CdI2-type TiTe2 was studied in MVS, where its computed VBM–CBM gap equals 0.00 eV. When TiTe2 (P-3m1) is measured, the band gap is 0 eV (metallic, no gap). orthorhombic PbSn2SiO8 (space group Cmmm) was studied in DFT-HSE06, where its computed VBM–CBM gap equals 1.91 eV. Within vdW-DF-cx, Ta2NbMoC3 (space group R3m) is found to have a computed VBM–CBM gap of 0.00 eV. Within HSE12, orthorhombic Pd2Sc (space group Fddd) is found to have a computed VBM–CBM gap of 0.00 eV. Within DFT-PBEsol, rhombohedral Au4LiY (space group R3m) (in the YPdAu4 lattice) is found to have a computed VBM–CBM gap of 0.00 eV. K2CN2 (space group C2/m) was studied in r2SCAN0, where its computed VBM–CBM gap equals 5.64 eV. tetragonal CdPd6Hf (space group P4/mmm) was studied in DFT (LDA), where its computed VBM–CBM gap equals 0.00 eV. orthorhombic Hg2Cd2MgTe5 (space group Imm2) was studied in DFT (LDA), where its computed VBM–CBM gap equals 0.34 eV. palmierite-type V2Ba3O8 (at 4 GPa) was studied in DFT-PBEsol, where its computed VBM–CBM gap equals 3.83 eV. Experiment gives V2Ba3O8 (R-3m) at ambient pressure a band gap of 3.57 eV (powder, UV-vis diffuse reflectance). Within RS-DDH, monoclinic LuK3Br6 (space group C2/m) is found to have a computed VBM–CBM gap of 7.10 eV. Cs4Au2SbP (space group Amm2) was studied in DFT-r2SCAN, where its computed VBM–CBM gap equals 1.19 eV. rhombohedral Hg3MgTe4 (space group R3m) was studied in revM06, where its computed VBM–CBM gap equals 1.75 eV. monoclinic Cu3AuCa2 (space group Cm) (in the Ca2AuZn3 lattice) was studied in DFT-HSE06, where its computed VBM–CBM gap equals 0.00 eV. Within DFT-HSE06, CaF2-type Al2Pt (under uniaxial strain of +2.4% in the [111] direction) is found to have a computed VBM–CBM gap of 0.00 eV. Experiment gives unstrained Al2Pt (Fm-3m) a band gap of 0 eV (a metal, no gap). Within DFT-HSE06, tetragonal AlAgSiTe4 (space group I-4) is found to have a computed VBM–CBM gap of 1.93 eV. CaAlNO (space group Pmc21) was studied in DFT (LDA), where its computed VBM–CBM gap equals 1.77 eV.